Simulation summary

formula	symmetry	system	theory	remark	result	lab value
LiZnP	F-43m	-	PET-OMAD-S (machine-learned potential)	-	volume 15.2 Å³ per atom	volume 16.08 Å³/atom (diffraction)
cubic platinum indium silicide (PtInSi)	F-43m	-	vdW-DF-cx	-	formation energy -0.26 eV per atom	-
vanadium aluminum carbide MAX phase	P6_3/mmc	+1.5% uniaxial strain along [1-100]	optB88-vdW	-	density of states within about 0.2 eV of the Fermi level 0.601 states/eV per atom; energy relative to the unstrained cell 2.463 meV/atom; uniaxial stress, positive in tension 4.167 GPa	-
orthorhombic YGa2 intermetallic	Cmcm	on the lattice of ScGa2	HSE06 hybrid DFT	-	lowest optical phonon at the zone centre (negative if imaginary) 50.29 cm⁻¹	-
monoclinic MgZn2PBr3	Pm	on the lattice of CdZn2PBr3	DD-RSH-CAM	-	computed smallest direct gap 3.854 eV	-
trigonal In3Al3NP5	P3m1	+1.5% uniaxial strain along [1-100]	r2SCAN meta-GGA	-	energy relative to the unstrained cell 1.639 meV/atom; uniaxial stress, positive in tension 1.693 GPa	-
tetragonal MgYCu2 intermetallic	P4/mmm	on the lattice of MgScCu2	HSE03	-	density of states within about 0.2 eV of the Fermi level 0.476 states/eV per atom; mean Fermi velocity 5.782 10⁵ m/s	-
tetragonal InBSb2	P-4m2	-	TM	-	density of states within about 0.2 eV of the Fermi level 0.127 states/eV per atom	-
hexagonal tungsten molybdenum carbide (WMo5C6)	P-6m2	-	DFT (PBEsol)	-	bulk modulus 379 GPa	-
tetragonal zirconium nickel silicide (ZrNi2Si2)	I4/mmm	+1.2% biaxial strain in the (001) plane	TM	-	density of states within about 0.2 eV of the Fermi level 0.554 states/eV per atom; energy relative to the unstrained cell 2.530 meV/atom; mean in-plane stress, positive in tension 2.848 GPa	-
orthorhombic CaCuZn intermetallic	Imma	-	DFT (PBEsol)	-	density of states within about 0.2 eV of the Fermi level 0.583 states/eV per atom; shear modulus (Hill average) 29.60 GPa; Young's modulus (Hill average) 76.88 GPa; Drude plasma energy (mean over directions) 5.870 eV; resistivity times mean free path, ρλ (mean over directions) 9.866 10⁻¹⁶ Ω m²; Poisson's ratio (Hill average) 0.299	-
tetragonal Ti4Si3Pd	P4/mmm	-	vdW-DF3-opt1	-	density of states within about 0.2 eV of the Fermi level 0.737 states/eV per atom	-
TiRu2IrAl2	Cmmm	-	BEEF-vdW	-	volume 14.0 Å³ per atom	-
orthorhombic gallium aluminum nitride (Ga2Al3N5)	Imm2	at 15 GPa	DFT (PBEsol)	without LO-TO splitting	highest zone-center phonon frequency 826 cm⁻¹	-
tetragonal La2ScRhZn2 intermetallic	I4/mmm	-	r2SCAN meta-GGA	-	volume 22.7 Å³ per atom	-
CaWO4	I41/a	+0.75% shear strain between [001] and [110]	DFT (PBEsol)	-	energy relative to the unstrained cell 0.066 meV/atom; shear stress 0.220 GPa	-
Ba2InPO6	Fm-3m	+1.5% biaxial strain in the (001) plane	HSE06 hybrid DFT	-	computed smallest direct gap 2.088 eV; energy relative to the unstrained cell 4.577 meV/atom; mean in-plane stress, positive in tension 3.878 GPa	-
tetragonal TiIr2In intermetallic	P4/mmm	on the lattice of ScIr2In	HSE06 hybrid DFT	-	computed band gap 0.00 eV	-
orthorhombic manganese chromium boride (MnCrB2)	Amm2	on the lattice of WCrB2	AM05	-	net magnetic moment 0.64 μB per atom	-
monoclinic ZnCd2C3N6	C2/m	+1% biaxial strain in the (010) plane	r2SCAN meta-GGA	-	volume 12.4 Å³ per atom	-
cubic MgSrRh4 intermetallic	F-43m	-	optB88-vdW	doubtful: it includes the strain energy of another functional's geometry	formation energy -0.26 eV per atom	-
cubic nickel germanide (NiGe)	P2_13	-	TPSS	doubtful: the average over energy may be far from the value at the Fermi level itself, and can even change the other way	density of states within about 0.2 eV of the Fermi level 0.404 states/eV per atom	-
FePtSi2	P4/mmm	-	DFT (PBEsol)	-	formation energy -0.34 eV per atom	-
orthorhombic Ti3Sn	-	-	MS-B86bl	-	computed band gap 0.00 eV	-